Simulation summary

MgAl2ZrO6 (space group R32), at 4.5 GPa by rigid-ion Morse (force field) -> volume 9.3 Å³/atom
W (space group Im-3m) by r²SCAN -> volume 16.0 Å³/atom [experiment: volume = 15.85 Å³/atom (298 K, diffraction)]
La₂TiFeO₆ (space group Amm2) by r²SCAN -> volume 19.6 Å³/atom
TaWN₂ (space group P6̄m2) by revTPSS -> volume 10.5 Å³/atom
ordered Sn₀.₂₅Si₀.₂₅Ge₀.₅ (space group Cm) by PET-OMat-S (machine-learned potential) -> volume 25.6 Å³/atom
S (space group P3₂21) by PET-OMAD-S+D3(BJ) (machine-learned potential) (remark: doubtful: it relaxed to a cell whose proportions differ from the given one's by over 8%) -> volume 20.3 Å³/atom [experiment: S (Fddd): volume = 25.32 Å³/atom (diffraction)]
hcp Mg (space group P63/mmc), +1.5% uniaxial strain along [11-20] by PBE+D2 -> volume 20.8 Å³/atom [experiment: unstrained Mg (P63/mmc): volume = 23.79 Å³/atom (diffraction)]
Mg₂ZnO₃ (space group I4/mmm), -1.6% (001) biaxial strain by optB88-vdW -> volume 9.6 Å³/atom
SnSi5 (space group P3m1) by PBEsol -> volume 22.5 Å³/atom
Sr2Ca2As2O (space group Cmm2) by PET-OMAD-S (machine-learned potential) -> volume 24.4 Å³/atom
CaCd₂As₂ (space group P3̄m1), +3% (0001) biaxial strain by MACE-MPA-0 (machine-learned potential) -> volume 25.9 Å³/atom [experiment: unstrained CaCd2As2 (P-3m1): volume = 23.99 Å³/atom (diffraction)]
312 MAX phase Ti₃C₂Ge by LDA -> volume 11.7 Å³/atom
SbBP₂ (space group P3m1) by PET-OMat-S (machine-learned potential) -> volume 19.0 Å³/atom
CeLi₂P₂ (space group P4/nmm) by PBEsol -> volume 16.5 Å³/atom
Cr₃Re₇ (space group P3m1) by PBEsol -> volume 13.8 Å³/atom
ordered Sn₀.₂₅Si₀.₇₅O₂ (space group Cmmm) by PBE -> volume 9.1 Å³/atom
Zr₂NCl (space group P6̄m2), -1.2% (0001) biaxial strain by PET-OMat-S (machine-learned potential) -> volume 15.0 Å³/atom
TlTi₅Se₈ (space group C2/m) by PET-MAD-S 1.6 (machine-learned potential) -> volume 21.7 Å³/atom [experiment: volume = 21.22 Å³/atom (diffraction)]
Ca₂BiNbO₆ (space group Amm2) by PBEsol -> volume 20.9 Å³/atom
PtGe4Se2Te3 (space group Cm) by PET-MAD-S 1.6 (machine-learned potential) -> volume 24.0 Å³/atom
InGa2N3 (space group Cm) by PBE -> volume 13.1 Å³/atom
Mg₃BiPAs₂ (space group P6̄m2), 1 GPa by PBEsol -> volume 28.5 Å³/atom
cubic K₂SnCl₆ (space group Fm3̄m) by PBEsol -> volume 27.3 Å³/atom [experiment: volume = 27.64 Å³/atom (diffraction)]
Ti₆GaBSb (space group P6̄) by MACE-MPA-0 (machine-learned potential) -> volume 16.1 Å³/atom